First-principles data

| Compound | Space group | System | Theory | Remark | Result | observed |
|---|---|---|---|---|---|---|
| (001)-oriented rock salt niobium monocarbide surface | No. 225 | 4.5 Å film | PBE | - | work function 3.3 eV | NbC (Fm-3m): work function = 4.1 eV |
| (010)-oriented NiPtV surface | No. 44 | 5.5 Å film | RPBE | doubtful: it includes the strain energy of another functional's geometry | surface energy 2.7 J/m² | - |
| (0001)-oriented ordered Si0.5Ge0.5 surface | No. 166 | 19.2 Å film, hydrogen-capped | PBEsol | - | calculated smallest direct gap 0.962 eV | - |
| PtS2 (platinum(IV) sulfide) | No. 164 | atomically thin sheet, 1 layer | LDA | - | electron effective mass 0.36 electron masses | - |
| (11-20)-oriented C2HfNb surface | No. 187 | 6.4 Å film | PBE | - | mean distance to the nearest neighbour 2.141 Å; distance between the film's outermost nuclei 4.847 Å; shortest distance between two atoms 2.061 Å | - |
| HgSeSnTe | No. 160 | atomically thin sheet, 1 layer | PBE+D3(BJ) | - | mean distance to the nearest neighbour 2.785 Å; height between the outermost atoms 5.091 Å; lattice constant a 4.416 Å | - |
| 3R-molybdenum disulphide | - | atomically thin sheet, 5 layers | PBE | doubtful | ionization energy 4.9 eV | MoS2 (2H monolayer, P63/mmc): ionisation energy = 6.02 eV (monolayer, UPS) |
| GeMgO4Zn | No. 74 | neutral vacant Mg site, 28-atom cell | PBEsol | - | net spin moment of the cell 2.001 μB; largest spin moment on one atom 0.318 μB | - |
| (001)-oriented NOTa surface | No. 12 | 12.8 Å film | PBEsol | - | ionization energy 6.1 eV | - |
| AgCuS (silver copper sulfide) | No. 63 | (100) slab, 7.8 Å film | PBE | doubtful: it includes the strain energy of another functional's geometry | surface energy 0.2 J/m² | - |
| Ta2Si (ditantalum silicide) | No. 140 | (101) slab, 3.9 Å film | LDA | - | density of states within about 0.2 eV of the Fermi level 0.866 states/eV per atom | - |
| δ3-molybdenum mononitride | - | neutral vacant Mo site (site 1 of 2), 32-atom cell | PBE | - | density of states within about 0.4 eV of the Fermi level 0.433 states/eV per atom | - |
| Ir4LaSc | No. 216 | neutral vacant La site, 24-atom cell, from the pure elements | PET-OMAD-S (machine-learned potential) | - | formation energy 3.1 eV | - |
| HfSn3Se2S6 | C2/m | - | r2SCAN+rVV10 | - | electron effective mass 0.52 electron masses | - |
| Si2CGe | P3m1 | neutral F interstitial, 36-atom cell | PBE | - | density of states within about 0.4 eV of the Fermi level 0.187 states/eV per atom | - |
| (010)-oriented AlGeY surface | No. 63 | 10.3 Å film | PBEsol | - | work function 2.5 eV | - |
| Fe2SnGe | P-6m2 | - | PBEsol | - | volume 15 Å³ per atom | - |
| (001)-oriented rock salt scandium monosulfide surface | - | 12.9 Å film | r2SCAN | - | density of states within about 0.2 eV of the Fermi level 0.492 states/eV per atom | - |
| Co3Mn2Ni3 | No. 115 | - | PBE | - | lattice constant a 3.567 Å; lattice constant c 7.031 Å | - |
| InGaAl2As2Sb2 | Pm | under +1.2% of biaxial strain in the (001) plane (on the ordered crystal's own axes) | PBE | - | lattice constant a 7.438 Å; lattice constant b 4.358 Å; lattice constant c 7.550 Å | - |
| Se4SnTi | No. 156 | Sb replacing Se (site 3 of 4), 1 in 16 | r2SCAN+D3(BJ) | - | calculated gap between filled and empty levels 0.000 eV | - |
| 24H-cadmium(II) iodide | - | atomically thin sheet, 1 layer | PBE0@PBE | - | ionization energy 7.3 eV | - |
| (110)-oriented B2 CoFe surface | - | 7.9 Å film | PBEsol | - | mean distance to the nearest neighbour 2.378 Å; distance between the film's outermost nuclei 5.982 Å; shortest distance between two atoms 2.330 Å | - |
| ordered In0.5Ga0.5Te | No. 187 | neutral vacant Te site (next to 3 Ga), 32-atom cell | PBE+D4 | - | calculated widest gap near the Fermi level 0.436 eV; calculated gap between filled and empty levels 0.436 eV | - |
| (110)-oriented CaHfIrZn surface | No. 216 | 7.0 Å film | PBE | - | density of states within about 0.2 eV of the Fermi level 0.601 states/eV per atom | - |
| Ba2LaNbO6 | No. 12 | neutral Nb on the La site, 40-atom cell, from the pure elements | PBEsol | - | formation energy 2.8 eV | - |
| (010)-oriented Al2LiNaO4 surface | No. 12 | 5.7 Å film | PBEsol | - | calculated smallest direct gap 3.595 eV | - |
| Al6As2PSb3 | No. 8 | - | PET-OMat-S (machine-learned potential) | - | bulk modulus 57 GPa | - |
| beta-tin(IV) nitride | No. 176 | - | r2SCAN | - | volume 17 Å³ per atom | - |
| nickeline (nickel arsenide) | No. 194 | (11-20) slab, 3.6 Å film | PBE | - | work function 4.6 eV | - |
| Ge3Si4 | No. 44 | As replacing Si (site 6 of 8), 1 in 16 | PET-OMAD-S (machine-learned potential) | - | substitution energy 0.5 eV | - |
| AsBeLi | No. 129 | - | PBEsol | - | calculated band gap 0.9 eV | - |